HSE03 gives Ca₂SbTaO₆ (space group I4/m) (under 4 GPa pressure) a calculated Eg of 2.31 eV.
PBE gives cubic K2TeCl6 (space group Fm-3m) a calculated Eg of 2.58 eV.
GFN1-xTB (tight binding) predicts that 3R-MoS₂ (space group R3m) (under 1.5 GPa pressure) (remark: doubtful: it relaxed to a cell whose proportions differ from the given one's by over 8%) has a calculated Eg of 1.11 eV.
PBEsol gives NiCu (space group C2/m) a calculated Eg of 0.00 eV.
LDA gives In5Ga3O12 (space group P1) (+2% biaxial strain in the (001) plane, other dimensions held) a calculated Eg of 0.65 eV.
Measurements on RbBr (Fm-3m) find an optical gap of 6.6 eV (lowest absorption peak). GW (G0W0@PBE) predicts that RbBr (space group Pm3̄m) has a calculated Eg of 6.89 eV.
As measured, MgTe (zincblende, F-43m) has a band gap of 3.4 eV (direct, low temperature). HSE06@PBE gives NiAs-type MgTe a calculated Eg of 1.49 eV.
In experiments on Si0.5Ge0.5 (alloy, amorphous), the optical gap is 1.45 eV (film, hydrogenated a-Si,Ge:H, about 50 at.% Ge, glow discharge, Tauc plot). HSE06@PBE gives ordered Si₀.₅Ge₀.₅ (space group Pmma) a calculated Eg of 0.88 eV.
GW (G0W0@PBE) gives GeSi2 (space group P-3m1) (+2.4% uniaxial strain along [1-100]) a calculated Eg of 0.79 eV.
GLLB-SC predicts that HfZrO4 (space group Cmmm) (-1% biaxial strain in the (001) plane) has a calculated Eg of 6.85 eV.
In the lab, SiC (α, P63mc) shows a band gap of 2.99 eV (300 K). rSCAN gives SiC (space group Cm) a calculated Eg of 0.00 eV.
PBEsol gives Ga₄Al₂P₅Sb (space group Cm) (under biaxial strain of +1.6% in the (010) plane) a calculated Eg of 0.40 eV.